Simulation summary

1. Ba2SnS3F2 (Pnma): HSE06 ε_inf 3.94, index of refraction 1.98, birefringence δ 0.100, reflectance in the transparent region below the gap 0.109, αe 22.7 Å³ per formula unit
2. NaCl-type strontium sulphide: HSE06 ε_inf 4.21, index of refraction 2.05, birefringence δ 0.000, reflectance in the transparent region below the gap 0.119, αe 6.72 Å³ per formula unit [experiment: electronic permittivity 4.36 (rock-salt), refractive index 2.107 (at 589 nm, 298 K)]
3. Cu2CoB2O6 (P21/c): HSE06 ε_inf 3.58, index of refraction 1.89, birefringence δ 0.236, reflectance in the transparent region below the gap 0.095, αe 12.1 Å³ per formula unit
4. NaPb2IO6 (P2_1/c): HSE06 ε_inf 4.26, index of refraction 2.06, birefringence δ 0.083, reflectance in the transparent region below the gap 0.121, αe 17.5 Å³ per formula unit
5. SrGeRuO5 (C2/c): HSE06 ε_inf 5.52, index of refraction 2.35, birefringence δ 0.858, reflectance in the transparent region below the gap 0.162, αe 14.7 Å³ per formula unit
6. Ca3Ta2O8 (Cmce): HSE06 ε_inf 3.07, index of refraction 1.75, birefringence δ 0.005, reflectance in the transparent region below the gap 0.075, αe 19.2 Å³ per formula unit
7. Sr3CaHf4O12 (Pm): r²SCAN ε_inf 4.08, ionic part of the relative permittivity 25.6, index of refraction 2.02, birefringence δ 0.012, reflectance in the transparent region below the gap 0.114, αe 32.5 Å³ per formula unit
8. ZrSe3 (zirconium triselenide) (P2_1/m): r2SCAN and r2SCAN+rVV10 ε_inf 9.31, ionic part of the relative permittivity 3.21, index of refraction 3.05, birefringence δ 0.826, reflectance in the transparent region below the gap 0.256, αe 16.9 Å³ per formula unit
9. hexagonal germanium oxide: r²SCAN ε_inf 2.95, ionic part of the relative permittivity 2.97, index of refraction 1.72, birefringence δ 0.028, reflectance in the transparent region below the gap 0.070, αe 3.83 Å³ per formula unit [experiment: refractive index 1.735 (quartz), size of the birefringence 0.04 (hexagonal); GeO2 (P42/mnm): electronic permittivity 4.1 (in the basal plane)]
10. Pb2InI5 (I4/mcm): r2SCAN and r2SCAN+rVV10 ε_inf 7.40, index of refraction 2.72, birefringence δ 0.172, reflectance in the transparent region below the gap 0.214, αe 48.1 Å³ per formula unit, largest ωLO among the polar modes 120 1/cm
11. Gd3Y13O24 (C2): HSE06 ε_inf 3.54, index of refraction 1.88, birefringence δ 0.001, reflectance in the transparent region below the gap 0.094, αe 66.1 Å³ per formula unit
12. Ba3Y2O6 (I4/mmm): HSE06 ε_inf 3.63, index of refraction 1.91, birefringence δ 0.050, reflectance in the transparent region below the gap 0.097, αe 22.9 Å³ per formula unit
13. Ga5As2PS3 (Pmm2): HSE06 ε_inf 7.23, index of refraction 2.69, birefringence δ 0.077, reflectance in the transparent region below the gap 0.210, αe 39.6 Å³ per formula unit
14. KCN7 (P21/c): HSE06 ε_inf 2.42, index of refraction 1.55, birefringence δ 0.375, reflectance in the transparent region below the gap 0.047, αe 10.1 Å³ per formula unit
15. Ba2LaGaS5 (P-1): HSE06 ε_inf 4.79, index of refraction 2.19, birefringence δ 0.068, reflectance in the transparent region below the gap 0.139, αe 32.9 Å³ per formula unit
16. Pb9(ClO4)2F16 (R-3): r2SCAN and r2SCAN+rVV10 ε_inf 3.02, ionic part of the relative permittivity 18.5, index of refraction 1.74, birefringence δ 0.004, reflectance in the transparent region below the gap 0.072, αe 54.7 Å³ per formula unit